Task: estimate the r²SCAN+rVV10 result for AgGe3Te4 (Pm, monoclinic).
Answer: compression modulus 46 GPa

Task: estimate the r²SCAN+rVV10 result for BaCoGeO (P4/nmm).
Answer: compression modulus 100 GPa

Task: estimate the r²SCAN result for Si3AsH6 (P-3, trigonal).
Answer: compression modulus 3 GPa

Q: What does r²SCAN+rVV10 give for ordered K0.5Na0.5BiSe2 (P2/m, monoclinic)?
A: The compression modulus is 39 GPa.

Experimentally, TiSb2 (CuAl2-type, I4/mcm) has a bulk modulus of 91 GPa (resonant ultrasound spectroscopy).
Q: What does PBEsol give for TiSb2 (C2/m)?
A: The compression modulus is 85 GPa.

Q: What does r²SCAN+rVV10 give for TiAlRbO4 (P-1, triclinic)?
A: The compression modulus is 110 GPa.

Q: What does r²SCAN give for Cd2Ir5SiB2 (P4/mbm, tetragonal)?
A: The compression modulus is 261 GPa.

Task: estimate the r²SCAN result for Ni4Pd5 (Immm).
Answer: compression modulus 179 GPa